First-principles data

With DFT-r2SCAN, we obtain for W₃Hf₂Si₁₀ (space group C2/m, monoclinic) (cell parameters taken from W₃Mo₂Si₁₀) an avg. NN distance rNN of 2.558 Å and an avg. NN distance at the Hf site (10 neighbors) of 2.643 Å.

With DFT-PBEsol, we obtain for Mg₂CdZnS₄ (space group C2/m, monoclinic) an elastic Debye temperature θD of 414.7 K.

With DFT-r2SCAN, we obtain for a free-standing 2D crystal of AgBiPCl (biaxial strain ε∥ = +1%) an energy relative to the unstrained structure of 0.839 meV/atom and an average in-plane stress (tensile positive) of 0.527 N/m.

With DFT-PBEsol, we obtain for MnMoS3 (space group P21/m) (remark: not the ground state) a D_calc of 4.871 g cm⁻³, an avg. NN distance rNN of 2.285 Å, a lattice parameter a of 6.650 Å, a b lattice parameter of 3.137 Å, a lattice parameter c of 8.677 Å and a ∠(a, c) of the conventional cell of 111.5 deg.

With PET-OMat-S (machine-learned potential), we obtain for NiCuAl₃ (space group P3m1, trigonal) a compression modulus of 120 GPa.

Calculations on rhombohedral double perovskite Ba₂BiTaO₆ (under biaxial strain of +1% in the (0001) plane) with MACE-MPA-0 (machine-learned potential) yield an energy relative to the unstrained structure of 2.333 meV/atom and a mean in-plane normal stress in the tension-positive convention of 2.283 GPa.

Calculations on TaSbO₅ (space group I4mm, tetragonal) with DFT-PBEsol (remark: doubtful) yield a hole effective mass (harmonic mean over directions) of 1.447 m_0.

With DFT-PBEsol, we obtain for GaAl₃O₆ (space group Cm, monoclinic) (+1.5% (001) biaxial strain, out-of-plane dimension fixed) an avg. NN distance rNN of 1.813 Å, a shortest O–X distance (X in the first shell) of 1.771 Å and a longest O bond length in the first coordination shell of 2.086 Å.

Calculations on GaAlO₃ (space group R32, rhombohedral) with PBE+SOC yield a calculated bandgap energy of 3.8 eV. In experiments on GaAlO3 (alloy, R-3c), the band gap is 6.45 eV (film, XPS energy-loss onset).

Calculations on Al₄P₃As (space group Amm2, orthorhombic) with DFT-PBEsol yield an enthalpy of formation of -0.5 eV/atom.

With rev-vdW-DF2, we obtain for NbW2Mo3S6Se6 (space group P-62m) (+3% uniaxial strain along [0001]) a mean atomic volume of 20 Å^3/atom.

Calculations on Pb₂BiTaO₆ (space group Pmm2, orthorhombic) with HSE06@PBE yield a calculated lowest direct band-gap energy E_dir of 2.622 eV.

Calculations on InGaAl2N4 (space group Pm) with DFT-PBEsol yield a static relative permittivity of 10.

With MACE-MPA-0 (machine-learned potential), we obtain for SnGe₇Pb₄ (space group Cm, monoclinic) a lowest ω_opt(Γ) (< 0 if imaginary) of 23.56 cm⁻¹.

With rev-vdW-DF2, we obtain for TiMoTe4 (space group P-3m1) (-2% biaxial strain in the (0001) plane) a mean atomic volume of 26 Å^3/atom.

With PET-OMAD-S+D3(BJ) (machine-learned potential), we obtain for Hf2SnPtS8 (space group P2/m) (-0.8% uniaxial strain along [100]) an energy relative to the unstrained structure of 0.530 meV/atom and a uniaxial stress (tension positive) of -1.061 GPa.

Calculations on BiSbS3 (space group R3m) with PBEsol+D3(BJ) yield a calculated bandgap energy of 0.3 eV.

Calculations on BaSrHfSnO₆ (space group Pmmm, orthorhombic) with DFT-HSE06 yield a calculated lowest direct band-gap energy E_dir of 4.944 eV.

Calculations on tetragonal BiOBr (space group P4/nmm, tetragonal) with DFT (LDA) yield a calculated bandgap energy of 2.0 eV. In experiments on BiOBr (P4/nmm), the band gap is 2.8 eV.

With PET-OMat-S (machine-learned potential), we obtain for In7PAs6 (space group R3) (remark: without LO-TO splitting) a highest optical phonon frequency at Γ of 288 cm⁻¹.

Calculations on Sr₂MoWO₈ (space group I4̄, tetragonal) with PET-MAD-S 1.6 (machine-learned potential) (remark: without LO-TO splitting) yield a highest optical phonon frequency at Γ of 912 cm⁻¹.

With MACE-MPA-0 (machine-learned potential), we obtain for TaVMoO₈ (space group Cm, monoclinic) (under biaxial strain of -0.75% in the (010) plane) a mean atomic volume of 14 Å^3/atom.

With SevenNet-0 (machine-learned potential), we obtain for L12 MnPd₃ (space group Pm3̄m, cubic) a mean atomic volume of 15 Å^3/atom. In experiments on MnPd3 (I4/mmm), the volume is 14.83 Å³/atom (diffraction).

With rVV10, we obtain for Bi₈Te₉ (space group R3̄m, rhombohedral) (under biaxial strain of -2% in the (0001) plane) a mean atomic volume of 36 Å^3/atom. Experiment gives unstrained Bi8Te9 (R-3m) a volume of 34.02 Å³/atom (diffraction).